{"formula": "Al2ZrO5", "sg": "Cmcm", "xc": "r2SCAN", "cell length a [Å]": 3.632, "unit-cell edge length b [Å]": 9.538, "lattice constant c [Å]": 10.29, "volumetric mass density [g cm⁻³]": 4.196, "mean nearest-neighbour distance [Å]": 1.883, "shortest Zr–X distance (X in the first shell) [Å]": 2.000}
{"formula": "vanadium hafnium tantalum carbide VHfTaC3", "sg": "P-3m1, no. 164", "case": "-0.8% uniaxial strain along [0001]", "xc": "PBE", "cell length a [Å]": 3.162, "lattice constant c [Å]": 15.12, "volumetric mass density [g cm⁻³]": 11.32, "mean nearest-neighbour distance [Å]": 2.194, "shortest Hf–X distance (X in the first shell) [Å]": 2.256, "longest Hf bond length in the first coordination shell [Å]": 2.309}
{"formula": "MoO2Br2", "case": "two-dimensional structure", "xc": "PBE", "cell length a [Å]": 3.978, "unit-cell edge length b [Å]": 7.766, "mean nearest-neighbour distance [Å]": 2.032, "thickness d from the bottommost to the topmost atom [Å]": 4.839, "shortest Mo–X distance (X in the first shell) [Å]": 1.733}
{"formula": "ordered Sn0.5Ge0.5Sb2Te4", "sg": "C2/m, no. 12", "case": "+1% biaxial strain in the (100) plane", "xc": "rev-vdW-DF2", "cell length a [Å]": 27.23, "unit-cell edge length b [Å]": 4.372, "lattice constant c [Å]": 7.592, "volumetric mass density [g cm⁻³]": 6.272, "mean nearest-neighbour distance [Å]": 3.040, "shortest Sb–X distance (X in the first shell) [Å]": 3.021}
{"formula": "calcium tin lead oxide Ca6SnPbO2", "sg": "Fm-3m, no. 225", "xc": "PBE", "cell length a [Å]": 9.726, "volumetric mass density [g cm⁻³]": 4.320, "mean nearest-neighbour distance [Å]": 2.633}
{"formula": "ordered Mg0.375Zn0.625O", "sg": "Cm, no. 8", "case": "-0.75% biaxial strain in the (100) plane", "xc": "PBEsol", "cell length a [Å]": 11.81, "unit-cell edge length b [Å]": 3.237, "lattice constant c [Å]": 11.18, "volumetric mass density [g cm⁻³]": 4.652, "mean nearest-neighbour distance [Å]": 1.965, "shortest Zn–X distance (X in the first shell) [Å]": 1.960}
{"formula": "LiRh2As", "sg": "Fm-3m", "xc": "PBEsol", "cell length a [Å]": 5.857, "volumetric mass density [g cm⁻³]": 9.508, "mean nearest-neighbour distance [Å]": 2.536, "shortest As–X distance (X in the first shell) [Å]": 2.536, "longest As bond length in the first coordination shell [Å]": 2.536}
{"formula": "ordered GeSe0.4Te0.6", "sg": "R-3m, no. 166", "case": "at 1.5 GPa", "xc": "r2SCAN", "cell length a [Å]": 4.093, "lattice constant c [Å]": 49.93, "volumetric mass density [g cm⁻³]": 6.216, "mean nearest-neighbour distance [Å]": 2.879, "shortest Se–X distance (X in the first shell) [Å]": 2.818, "longest Se bond length in the first coordination shell [Å]": 2.822}
{"formula": "Ge2SiN4", "sg": "I-42d, no. 122", "xc": "r2SCAN", "cell length a [Å]": 6.728, "lattice constant c [Å]": 6.610, "volumetric mass density [g cm⁻³]": 5.092, "mean nearest-neighbour distance [Å]": 1.770, "shortest Si–X distance (X in the first shell) [Å]": 1.739, "longest Si bond length in the first coordination shell [Å]": 1.739}
{"formula": "ordered W0.75Mo0.25O3", "sg": "P4, no. 75", "case": "-1% biaxial strain in the (001) plane", "xc": "PBE", "cell length a [Å]": 5.238, "volumetric mass density [g cm⁻³]": 6.223, "mean nearest-neighbour distance [Å]": 1.820, "longest W bond length in the first coordination shell [Å]": 1.907, "strain perpendicular to the (001) plane [%]": 0.508}
{"formula": "W2TeMoO12", "sg": "Pmmm, no. 47", "xc": "PBEsol", "cell length a [Å]": 3.797, "unit-cell edge length b [Å]": 7.588, "lattice constant c [Å]": 7.593, "volumetric mass density [g cm⁻³]": 5.944, "mean nearest-neighbour distance [Å]": 1.895}
{"formula": "yttrium aluminum oxide YAlO3", "sg": "R32, no. 155", "case": "+1% biaxial strain in the (0001) plane", "experiment": "YAlO3 (orthorhombic, Pnma): density 5.35 g/cm³ (single crystal, undoped)", "xc": "r2SCAN", "cell length a [Å]": 5.401, "lattice constant c [Å]": 13.62, "volumetric mass density [g cm⁻³]": 4.746, "mean nearest-neighbour distance [Å]": 2.014, "shortest Y–X distance (X in the first shell) [Å]": 2.151, "longest Y bond length in the first coordination shell [Å]": 2.410}
{"formula": "iron cobalt boride Fe5Co3B4", "sg": "Cm, no. 8", "case": "-0.8% biaxial strain in the (010) plane", "xc": "LDA", "cell length a [Å]": 6.874, "unit-cell edge length b [Å]": 4.127, "lattice constant c [Å]": 6.934, "volumetric mass density [g cm⁻³]": 8.430, "mean nearest-neighbour distance [Å]": 2.071, "shortest Co–X distance (X in the first shell) [Å]": 2.082}
{"formula": "Sc3InN4", "sg": "C2/m", "xc": "PBE", "cell length a [Å]": 10.68, "unit-cell edge length b [Å]": 3.239, "lattice constant c [Å]": 5.592, "volumetric mass density [g cm⁻³]": 5.326, "mean nearest-neighbour distance [Å]": 2.244, "∠(a, c) of the conventional cell [deg]": 99.74}
{"formula": "α-B", "experiment": "a = 4.908, c = 12.567 Å (α-rhombohedral); B (β-rhombohedral, R-3m): density 2.35 g/cm³ (298 K, 99.5% purity)", "xc": "r2SCAN", "cell length a [Å]": 4.900, "lattice constant c [Å]": 12.52, "volumetric mass density [g cm⁻³]": 2.483, "mean nearest-neighbour distance [Å]": 1.720, "shortest B–X distance (X in the first shell) [Å]": 1.667, "longest B bond length in the first coordination shell [Å]": 2.014}
{"formula": "titanium chromium nitride TiCrN2", "sg": "P3m1, no. 156", "case": "+1.5% uniaxial strain along [0001]", "xc": "PBE", "cell length a [Å]": 3.204, "lattice constant c [Å]": 5.187, "volumetric mass density [g cm⁻³]": 4.604, "mean nearest-neighbour distance [Å]": 1.950, "shortest Ti–X distance (X in the first shell) [Å]": 1.977, "longest Ti bond length in the first coordination shell [Å]": 1.984}
{"formula": "AgCuNiSn", "sg": "F-43m", "xc": "PBEsol", "cell length a [Å]": 6.204, "volumetric mass density [g cm⁻³]": 9.705, "mean nearest-neighbour distance [Å]": 2.686}
{"formula": "ordered In0.5Ga1.5O3", "sg": "Cm, no. 8", "case": "+1.5% biaxial strain in the (001) plane", "xc": "PBE", "cell length a [Å]": 13.00, "unit-cell edge length b [Å]": 3.225, "lattice constant c [Å]": 5.963, "volumetric mass density [g cm⁻³]": 5.730, "mean nearest-neighbour distance [Å]": 1.916, "shortest Ga–X distance (X in the first shell) [Å]": 1.844}
{"formula": "molybdenum tantalum tungsten nitride MoTaW2N4", "sg": "P2/m, no. 10", "case": "at 2.5 GPa", "xc": "r2SCAN", "cell length a [Å]": 5.104, "unit-cell edge length b [Å]": 3.421, "lattice constant c [Å]": 5.123, "volumetric mass density [g cm⁻³]": 14.21, "mean nearest-neighbour distance [Å]": 2.135, "Mo-site bond length averaged over the 6 nearest neighbours [Å]": 2.204}
{"formula": "ordered W0.5Mo0.5O3", "sg": "P4/mmm, no. 123", "case": "at 5 GPa", "xc": "r2SCAN", "cell length a [Å]": 3.776, "lattice constant c [Å]": 7.552, "volumetric mass density [g cm⁻³]": 5.795, "mean nearest-neighbour distance [Å]": 1.886, "shortest W–X distance (X in the first shell) [Å]": 1.888, "longest W bond length in the first coordination shell [Å]": 1.893}
{"formula": "europium lutetium copper sulfide EuLuCuS3", "sg": "Cmcm, no. 63", "xc": "PBE+U", "cell length a [Å]": 3.891, "unit-cell edge length b [Å]": 12.95, "lattice constant c [Å]": 10.04}
{"formula": "ordered In0.5Ga0.5S0.25Se0.75", "case": "two-dimensional structure", "xc": "PBEsol", "cell length a [Å]": 3.800, "unit-cell edge length b [Å]": 6.628, "mean nearest-neighbour distance [Å]": 2.458, "thickness d from the bottommost to the topmost atom [Å]": 5.170, "shortest In–X distance (X in the first shell) [Å]": 2.554, "longest In bond length in the first coordination shell [Å]": 2.646}
{"formula": "RbKHg2F6", "sg": "P4/mmm", "xc": "PBEsol", "cell length a [Å]": 4.533, "lattice constant c [Å]": 9.066, "volumetric mass density [g cm⁻³]": 5.702, "mean nearest-neighbour distance [Å]": 2.451}
{"formula": "ordered Hf0.25Ti0.75O2", "sg": "Cm, no. 8", "case": "+2.4% biaxial strain in the (010) plane", "xc": "PBEsol", "cell length a [Å]": 12.73, "unit-cell edge length b [Å]": 3.727, "lattice constant c [Å]": 6.792, "volumetric mass density [g cm⁻³]": 4.854, "mean nearest-neighbour distance [Å]": 1.880, "shortest Hf–X distance (X in the first shell) [Å]": 1.974}
{"formula": "ordered Sn0.125Ge0.875", "sg": "P3m1, no. 156", "case": "-1.5% biaxial strain in the (0001) plane", "xc": "PBEsol", "cell length a [Å]": 4.026, "lattice constant c [Å]": 13.48, "volumetric mass density [g cm⁻³]": 5.503, "mean nearest-neighbour distance [Å]": 2.463, "shortest Ge–X distance (X in the first shell) [Å]": 2.434, "longest Ge bond length in the first coordination shell [Å]": 2.646}
{"formula": "cobalt sulfide Co3S4", "sg": "Fd-3m, no. 227", "experiment": "a = 9.42 Å (H1_1 (spinel type), diffraction), density 4.877 g/cm³ (linnaeite, 298 K, X-ray cell volume)", "xc": "PBE", "cell length a [Å]": 9.288, "volumetric mass density [g cm⁻³]": 5.058, "mean nearest-neighbour distance [Å]": 2.164}
{"formula": "monoclinic YNa3Cl6", "experiment": "a = 6.856, b = 7.255 Å (293 K, X-ray diffraction, on the paper's own axes)", "xc": "r2SCAN", "cell length a [Å]": 6.767, "unit-cell edge length b [Å]": 7.247, "lattice constant c [Å]": 12.05, "volumetric mass density [g cm⁻³]": 2.482, "mean nearest-neighbour distance [Å]": 2.672, "∠(a, c) of the conventional cell [deg]": 122.9}
{"formula": "thallium aluminum hydride TlAlH4", "sg": "I4/mcm, no. 140", "case": "+4.5% biaxial strain in the (001) plane", "xc": "PBE", "cell length a [Å]": 5.127, "lattice constant c [Å]": 11.75, "volumetric mass density [g cm⁻³]": 5.061, "mean nearest-neighbour distance [Å]": 1.932, "shortest Al–X distance (X in the first shell) [Å]": 1.706, "longest Al bond length in the first coordination shell [Å]": 1.814}
{"formula": "SbVS4", "sg": "P-6m2, no. 187", "xc": "PBE+D3(BJ)", "cell length a [Å]": 3.344, "lattice constant c [Å]": 11.90, "volumetric mass density [g cm⁻³]": 4.335, "mean nearest-neighbour distance [Å]": 2.504}
{"formula": "RuIrCo", "sg": "Imm2", "case": "-2.4% uniaxial strain along [001]", "xc": "PBE", "cell length a [Å]": 2.679, "unit-cell edge length b [Å]": 3.736, "lattice constant c [Å]": 7.704, "volumetric mass density [g cm⁻³]": 15.17, "mean nearest-neighbour distance [Å]": 2.560, "shortest Co–X distance (X in the first shell) [Å]": 2.569}
{"formula": "ZrGe3O8", "sg": "C222, no. 21", "case": "-1% biaxial strain in the (100) plane", "xc": "PBEsol", "cell length a [Å]": 5.400, "unit-cell edge length b [Å]": 9.496, "lattice constant c [Å]": 5.308, "volumetric mass density [g cm⁻³]": 5.333, "mean nearest-neighbour distance [Å]": 1.907, "shortest Zr–X distance (X in the first shell) [Å]": 2.037}
{"formula": "ordered Mg0.5Zn0.5Se", "sg": "R3m, no. 160", "xc": "LDA", "cell length a [Å]": 4.029, "lattice constant c [Å]": 19.90, "volumetric mass density [g cm⁻³]": 4.409, "mean nearest-neighbour distance [Å]": 2.440}